Calculated properties

- BaCaFe in P2_1/m: PET-OMat-S (machine-learned potential) arithmetic mean of the Voigt and Reuss shear moduli 9.07 GPa, Hill-averaged Young's modulus 22.04 GPa, ν_VRH 0.215, longitudinal sound speed in the polycrystalline material 2.658 km s⁻¹, S-wave velocity of the polycrystalline material 1.601 km s⁻¹, θ_D from the mean sound velocity 158.9 K
- WPt2 in Immm: DFT-HSE06 (remark: without LO-TO splitting) maximum zone-center phonon frequency (no LO-TO splitting) 194 1/cm
- SrCo2In2 in I4/mmm: SevenNet-0 (machine-learned potential) enthalpy of formation 0.09 eV per atom
- GaN5Y4 in Immm: DFT-PBEsol enthalpy of formation -1.41 eV per atom
- LaO2 in Immm: DFT-PBEsol calculated direct band gap 2.877 eV
- AlIn4N4Sb in R3m: PET-OMat-S (machine-learned potential) (remark: without LO-TO splitting) maximum zone-center phonon frequency (no LO-TO splitting) 711 1/cm
- AcSCl in F-43m, +0.5% biaxial strain in the (111) plane: HSE12 calculated band gap E_g 5.08 eV
- yttrium indate in P6_3/mmc: DFT (LDA) calculated band gap E_g 2.07 eV [measured: YInO3 (P63cm): band gap = 3.8 eV (powder, diffuse reflectance edge)]